compound & space group & case & theory & remark & result & experiment \\
\hline
monoclinic KLiZn$_{3}$O$_{4}$ & Cm, #8 & +0.5% biaxial strain in the (001) plane & PET-MAD-S 1.6 (machine-learned potential) & - & cell volume per atom 12 Å³ per atom & - \\
MnRhNiGa & Pmmm & - & SevenNet-0 (machine-learned potential) & - & lowest zone-center optical phonon frequency (negative if imaginary) 90.05 cm⁻¹ & - \\
hexagonal Ti$_{3}$Ru$_{2}$Tl$_{3}$ & P$\bar{6}$2m, #189 & - & r²SCAN & - & calculated bandgap 0.0 eV & - \\
BaHfAs2 & P63/mmc & - & HSE & doubtful: it includes the strain energy of another functional's geometry & enthalpy of formation -1.2 eV/atom & - \\
WSSe & P3m1 & P3m1 order with 20% unlike pairs & GFN1-xTB (tight binding) & doubtful: it relaxed to a cell whose proportions differ from the given one's by over 8% & cell volume per atom 18 Å³ per atom & - \\
monoclinic Hf$_{2}$IrPdSi$_{2}$ & P2$_{1}$/c, #14 & - & PET-OMat-S (machine-learned potential) & - & cell volume per atom 16 Å³ per atom & - \\
tetragonal Co$_{8}$Cu & I4/mmm, #139 & - & GGA-PBEsol & - & cell volume per atom 10 Å³ per atom & - \\
trigonal YLuN$_{2}$ & P$\bar{3}$m1, #164 & +2.4% biaxial strain in the (0001) plane & r²SCAN & - & energy difference ΔE with respect to the unstrained lattice 18.96 meV/atom; mean biaxial stress (tension positive) 9.183 GPa & - \\
tetragonal CuMg$_{5}$ & P4/mmm, #123 & - & HSE & doubtful: it includes the strain energy of another functional's geometry & enthalpy of formation 0.0 eV/atom & - \\
tetragonal Sr$_{2}$CuPd$_{3}$P$_{4}$ & P$\bar{4}$m2, #115 & -3% biaxial strain in the (001) plane & PET-OMat-S (machine-learned potential) & - & energy difference ΔE with respect to the unstrained lattice 12.85 meV/atom; mean biaxial stress (tension positive) -3.864 GPa & - \\
Y2CuZn4Ga3 & P-4m2 & - & HISS & - & electronic density of states near the Fermi level (within about 0.2 eV) 0.263 states/eV per atom & - \\
zircon-type LuVO$_{4}$ & - & -1.5% biaxial strain in the (001) plane & PET-MAD-S 1.6 (machine-learned potential) & - & cell volume per atom 12 Å³ per atom & unstrained LuVO4 (I41/amd): volume 12.80 Å³/atom (298 K, diffraction) \\